Calculated properties

GW (G0W0 from PBE) predicts that YNbO4 (P-4m2) (at 12 GPa) has a calculated band gap of 2.77 eV. When YNbO4 (monoclinic fergusonite, C2/c) at ambient pressure is measured, the band gap is 4.55 eV (powder, UV-vis diffuse reflectance).
HSE06 hybrid DFT predicts that trigonal InGaAlSb3 (P3m1) has a calculated band gap of 0.43 eV.
DFT-LDA predicts that orthorhombic InB5N6 (Amm2) has a calculated band gap of 0.57 eV.
HSE06@PBE gives triclinic Li3Te4TaO12 (P1) (under biaxial strain of -2.25% in the (001) plane) a calculated band gap of 4.22 eV.